Ge4Ti3Zr2 in P21/c, No. 14, (010)-oriented surface, t_film = 6.9 Å / DFT-HSE06 / calculated energy gap: 0.0 eV
BaCuGa2Pd in P4/nmm, No. 129, (110)-oriented surface, t_film = 10.9 Å / DFT-r2SCAN / calculated energy gap: 0.0 eV
magnesium nitride in R-3c, No. 167, (11-20)-oriented surface, t_film = 8.1 Å / DFT-HSE06 / calculated energy gap: 1.3 eV [measured: bulk Mg3N2 (Ia-3): band gap = 2.8 eV]
MgCdS2 in Pna21 / DFT-HSE06 / calculated energy gap: 3.3 eV
Ag5Pd in Cmmm, No. 65, (100)-oriented surface, t_film = 6.1 Å / DFT-PBEsol / calculated energy gap: 0.0 eV
Cs2KI3 in P-3m1, (10-10) surface, 13.6 Å film / r²SCAN+D3(BJ)+SOC / calculated energy gap: 3.4 eV
Ag3KS2Se2Zr in Cmm2, No. 35 / evGW0@PBEsol / calculated energy gap: 2.1 eV
CuPSiZr in P4/nmm, No. 129, (100)-oriented surface, t_film = 7.1 Å / DFT (LDA) / calculated energy gap: 0.0 eV
Ni5Se2Si in I4/mmm, No. 139, 2D sheet, 2-layer slab / HSEsol / calculated energy gap: 0.0 eV
Al4Co6Ir4NiPt in Fmmm, No. 69 / DFT-PBEsol / calculated energy gap: 0.0 eV
D022 Ni3W, (100)-oriented surface, t_film = 8.9 Å / HISS+SOC / calculated energy gap: 0.0 eV
double hexagonal close-packed iron monohydride / DFT-PBEsol / calculated energy gap: 0.0 eV
Zr2Zn3 in Fdd2, (100) surface, 9.3 Å film / DFT-HSE06 / calculated energy gap: 0.0 eV
IScTe in Pmmn, No. 59, 2D sheet, 1 layer thick / HSE06+D3 / calculated energy gap: 1.6 eV
BaGa in P63/mmc / HSEsol / calculated energy gap: 0.0 eV
Cl2CuFRb in I4/mcm, No. 140, (100)-oriented surface, t_film = 3.6 Å / DFT-HSE06 / calculated energy gap: 0.0 eV